MACE-MPA-0 (machine-learned potential) gives In4Al3N2Sb5 (space group R3m, #160) (remark: without LO-TO splitting) a highest phonon wavenumber at q = 0 (without LO–TO splitting) of 682 cm-1.
r2SCAN+D3(BJ) gives AgNCO (space group P21/m, #11) (uniaxially strained by -4.5% along [100], zero transverse strain) (remark: without LO-TO splitting) a highest phonon wavenumber at q = 0 (without LO–TO splitting) of 2255 cm-1. In the lab, unstrained AgNCO (P21/m) shows a highest zone-centre phonon of 2152 cm⁻¹ (powder, FT-IR absorption).